DFT results

When SnPb<sub>3</sub>Te<sub>4</sub> (space group R-3m) is calculated with r²SCAN+rVV10, the volume is 34 Å³/atom.
When AgAl3As2Te2 (space group P-4m2) is calculated with r2SCAN meta-GGA, the volume is 27 Å³/atom.
We ran r²SCANh on hexagonal Ga<sub>2</sub>S<sub>3</sub> and found that its volume is 22 Å³/atom. Experimentally, Ga2S3 (Cc) has a volume of 21.34 Å³/atom (294 K, diffraction).
When ZrGe<sub>2</sub> (space group Cmcm) is calculated with r2SCAN meta-GGA, the volume is 18 Å³/atom. In experiments on it, the volume is 17.78 Å³/atom (diffraction).
When Co<sub>5</sub>Ti<sub>4</sub>Mg (space group R-3m) is calculated with r2SCAN meta-GGA, the volume is 13 Å³/atom.
When Ga<sub>4</sub>ZnAs<sub>4</sub>S (space group R3m) is calculated with r2SCAN meta-GGA, the volume is 22 Å³/atom.
We ran r2SCAN meta-GGA on Ni<sub>4</sub>ErAs<sub>2</sub> (space group P4<sub>2</sub>/mnm) and found that its volume is 14 Å³/atom. As measured, it has a volume of 13.98 Å³/atom (diffraction).
We ran r²SCAN+rVV10 on HgZnSe2 (space group R3m) and found that its volume is 26 Å³/atom.
We ran r2SCAN meta-GGA on Rh<sub>3</sub>Y<sub>2</sub>Ge (space group R-3m) and found that its volume is 18 Å³/atom.
We ran r2SCAN meta-GGA on Cr<sub>2</sub>Cs<sub>3</sub>Br<sub>9</sub> (space group P6<sub>3</sub>/mmc) and found that its volume is 34 Å³/atom. Measurements on it find a volume of 32.56 Å³/atom (diffraction).
When FeCu<sub>5</sub>O<sub>8</sub> (space group F-43m) is calculated with r²SCAN+U, the volume is 10 Å³/atom.
When Bi<sub>2</sub>TeS<sub>2</sub> (space group R3m) is calculated with r²SCAN+rVV10, the volume is 29 Å³/atom.
We ran r2SCAN meta-GGA on PrRbO<sub>2</sub> (space group R-3m) and found that its volume is 19 Å³/atom.
When PbMgC<sub>2</sub>O<sub>6</sub> (space group R-3) is calculated with r²SCAN+rVV10, the volume is 11 Å³/atom.
We ran r2SCAN meta-GGA on BaPd2O4 (space group I41/a) and found that its volume is 15 Å³/atom.
We ran r2SCAN meta-GGA on InCdPS (space group Pmn2<sub>1</sub>) and found that its volume is 26 Å³/atom.